Calculated properties

When Ag2Ga2Te3Se (C2) is calculated with r2SCAN+rVV10 (remark: without LO-TO splitting), the highest phonon wavenumber at q = 0 (without LO–TO splitting) is 225 1/cm. When cubic MgZn₃Se₄ (P4̄3m) (absolute temperature 300 K) is calculated with r2SCAN, the frequency at 50% cumulative lattice thermal conductivity is 46 1/cm and the frequency at 90% cumulative lattice thermal conductivity is 95 1/cm. We ran r2SCAN and r2SCAN+rVV10 on monoclinic Ba₂SrCaSe₄ (P2/m) and found that its total (electronic + ionic) dielectric constant is 12. We ran r2SCAN+rVV10 on triclinic RbSnSe₂S (P1̄) and found that its square root of the a-axis mean-square displacement of Rb at 298 K is 0.170 Å, its u_rms(Rb) along b at 298 K is 0.193 Å, its root mean square atomic displacement (Rb, ∥ c, 298 K) is 0.232 Å, its square root of the a-axis mean-square displacement of Sn at 298 K is 0.109 Å, its u_rms(Sn) along b at 298 K is 0.170 Å and its root mean square atomic displacement (Sn, ∥ c, 298 K) is 0.119 Å. We ran r2SCAN on orthorhombic Ba₃ZrF₁₀ (Cmcm) and found that its average frequency weighted by the Ba partial VDOS is 102 1/cm, its average frequency weighted by the Zr partial VDOS is 250 1/cm and its average frequency weighted by the F partial VDOS is 265 1/cm. We ran r2SCAN+U on tetragonal CoGaAlO₄ (P4₁22) (absolute temperature 600 K) and found that its cubic-to-harmonic force ratio in percent at classical thermal displacements is 19, its percentage contribution of four-phonon processes to the scattering of heat-carrying phonons is 5 and its tunnelling contribution as a percentage of thermal conductivity is 10. When tetragonal ScGeTaO₆ (P4₂nm) is calculated with r2SCAN, the elastic tensor component C11 is 298 GPa, the elastic tensor component C12 is 188 GPa, the elastic tensor component C13 is 148 GPa, the elastic tensor component C33 is 494 GPa, the elastic tensor component C44 is 107 GPa and the elastic tensor component C66 is 219 GPa. When hole carriers in 4H-SnSe₂ is calculated with r2SCAN+SOC (remark: The undoped crystal's own electrons and holes change the coefficient by 10 μV/K or more up to 10¹⁸ per cm³ at 600 K and up to 10¹⁹ at 900 K, and the second set's often at heavier doping and lower temperature too. Those values, of which some even have their sign reversed, hang on the gap, and on giving electrons and holes the same relaxation time. r2SCAN usually makes a gap too narrow. HSE06 gives these bands a gap of 1.03 eV), the Seebeck coefficient at 600 K and a carrier concentration of 1e+18 cm⁻³ is 500 μV K⁻¹, the Seebeck coefficient at 600 K and a carrier concentration of 1e+19 cm⁻³ is 529 μV K⁻¹, the Seebeck coefficient at 600 K and a carrier concentration of 1e+20 cm⁻³ is 336 μV K⁻¹ and the Seebeck coefficient at 600 K and a carrier concentration of 1e+21 cm⁻³ is 161 μV K⁻¹. When orthorhombic CaCr₂O₄ (Pnma) is calculated with r2SCAN+U, the heat of formation is -2.7 eV per atom. Measurements on it find a formation enthalpy of -2.71 eV/atom (298 K, thermochemical tables). When the gallium 2p core state in tetragonal CoGaGe (P4/nmm) (reference: gallium, in space group 64) is calculated with r2SCAN, the Fermi-level-referenced binding energy (BE) is 1116.37 eV, the BE shift is -0.03 eV, the initial-state shift is -0.16 eV and the screening correction to the initial-state core-level shift is 0.14 eV. We ran r2SCAN+SOC on hole carriers in beta-TeI (remark: The undoped crystal's own electrons and holes change the coefficient by 10 μV/K or more up to 10¹⁸ per cm³ at 600 K and up to 10¹⁹ at 900 K, and the second set's often at heavier doping and lower temperature too. Those values, of which some even have their sign reversed, hang on the gap, and on giving electrons and holes the same relaxation time. r2SCAN usually makes a gap too narrow. HSE06 gives these bands a gap of 1.11 eV) and found that its Seebeck coefficient at 600 K and a carrier concentration of 1e+18 cm⁻³ is 622 μV K⁻¹, its Seebeck coefficient at 600 K and a carrier concentration of 1e+19 cm⁻³ is 481 μV K⁻¹, its Seebeck coefficient at 600 K and a carrier concentration of 1e+20 cm⁻³ is 286 μV K⁻¹ and its Seebeck coefficient at 600 K and a carrier concentration of 1e+21 cm⁻³ is 110 μV K⁻¹. We ran HSE06+SOC on hole carriers in tetragonal CaRu₂P₂ (I4/mmm) and found that its Seebeck coefficient at 900 K and a carrier concentration of 1e+18 cm⁻³ is -2 μV K⁻¹, its Seebeck coefficient at 900 K and a carrier concentration of 1e+19 cm⁻³ is -2 μV K⁻¹, its Seebeck coefficient at 900 K and a carrier concentration of 1e+20 cm⁻³ is -2 μV K⁻¹ and its Seebeck coefficient at 900 K and a carrier concentration of 1e+21 cm⁻³ is -3 μV K⁻¹.